Computed values

Within PBEsol, VNbO4 (space group Pc) (-1.6% biaxial strain in the (001) plane) is found to have a net magnetization of 0.33 μB/atom.
Within PBEsol+U, Pr2ZnTiO6 (space group Fm-3m) is found to have a net magnetization of 0.40 μB/atom.
Within MS2, L21 MnPd2Sb is found to have a net magnetization of 1.11 μB/atom. When MnPd2Sb (Fm-3m) is measured, the saturation moment per atom is 1.1 μB (powder).
Cr3Si4As2 (space group C222) (on the lattice of V3Si4As2) was studied in PBEsol, where its net magnetization equals 0.17 μB/atom.
Within r2SCAN, K5MnO4 (space group Pmn21) is found to have a net magnetization of 0.40 μB/atom.
Within PBEsol, NiAs-type MnSe (space group P63/mmc) (+1% uniaxial strain along [1-100]) is found to have a net magnetization of 0.00 μB/atom.
Fe2MnNiB4 (space group Pm) was studied in r2SCAN, where its net magnetization equals 0.45 μB/atom.
La2YCr3O9 (space group P63cm) was studied in r2SCAN, where its net magnetization equals 0.60 μB/atom.